Calculated properties

TiTa₃O₈ [P2/m, no. 10]; PW91; net magnetic moment 0.05 μB/atom
FeB-type HfSi [Pnma], (100) surface, 17.0 Å film; DFT-LDA; surface energy 2.82 J/m2
ZrSi₂ [Fddd, no. 70], (001) face, 11.2 Å film; RPBE; work function 3.25 eV; vs expt.: ZrSi2 (Cmcm): work function = 3.8 eV (298 K)
WGeSi [Cmcm]; DFT (PBE); formation energy -0.10 eV/atom
ZrS [P4/nmm, no. 129], (001) face, 21.4 Å film; DFT-LDA; density of states within about 0.2 eV of the Fermi level 0.573 states/eV per atom
Bi15Sb [R3m]; r2SCAN meta-GGA (remark: doubtful); density of states within about 0.4 eV of the Fermi level 0.131 states/eV per atom
Be₃Mn [Pm-3m, no. 221], (111) face, 7.4 Å film; DFT-LDA; work function 5.37 eV
rock-salt SrTe [Fm-3m, no. 225], (110) face, 18.7 Å film; HSE06+D3(BJ); calculated band gap 2.17 eV; vs expt.: bulk SrTe (Fm-3m): smallest direct gap = 3.6 eV (optical spectroscopy)
Sn₃ZnO₄, nanosheet; DFT (PBEsol); hole mass (harmonic mean over directions) 4.593 m_e
MgHgTe₂ [R3m, no. 160], (11-20) face, 4.6 Å film; r2SCAN meta-GGA; surface energy 0.23 J/m2
PdNi₃GeSi [P2₁/m, no. 11], (010) face, 3.8 Å film; MACE-MPA-0 (machine-learned potential); surface energy 1.58 J/m2
HfZrTi₂Se₈ [P2/m, no. 10], nanosheet, 2 layers; PBE+D3(BJ); work function 5.34 eV
Y₂Se₃, neutral Se vacancy (6-fold site) in a sheet, 35-atom cell; vdW-DF-C09; ionization energy 5.39 eV
cubic Laves phase CaAl₂, Sn-for-Al substitution, 1 in 16; TPSS; density of states within about 0.4 eV of the Fermi level 0.485 states/eV per atom
SiGe₅N₈ [Pm, no. 6], neutral N vacancy (site 3 of 8), 28-atom cell, from the pure elements; SCAN (remark: doubtful: it includes the strain energy of another functional's geometry); formation energy 2.67 eV
TaWS₄ [P-6m2, no. 187], neutral S vacancy (next to 3 Ta), 24-atom cell; PBE+D3(BJ) (remark: doubtful); density of states within about 0.4 eV of the Fermi level 0.249 states/eV per atom
HfZrO₄ [I4₁/a, no. 88], (110) face, 5.4 Å film; r2SCAN meta-GGA; ionization energy 5.59 eV
2H-TaS₂ [P6₃/mmc, no. 194], nanosheet, 3 layers; PBE+D3(BJ); mean distance to the nearest neighbour 2.468 Å; height between the outermost atoms 14.91 Å; mean spacing of the layers 5.882 Å
Ru [Fm-3m], (111) surface, 13.2 Å film; DFT-LDA; work function 5.34 eV; vs expt.: Ru (hexagonal close packed, P63/mmc): work function = 4.71 eV
CdGeBr₆ [R3, no. 146], nanosheet, 1 layer; GLLB-SC; calculated band gap 2.93 eV
Ni₆Cu₂AgIn₃ [P-6m2, no. 187]; DFT (PBEsol); volume 15.3 Å³/atom
CdInAlO4 [R3m]; WC; mean electron effective mass 0.20 m_e
TaWMo₂Se₈ [P3m1, no. 156], neutral interstitial Li, 36-atom cell; DFT-LDA; density of states within about 0.4 eV of the Fermi level 0.320 states/eV per atom
wurtzite BP, (10-10) face, 11.1 Å film; DFT (PBE); electron affinity 4.46 eV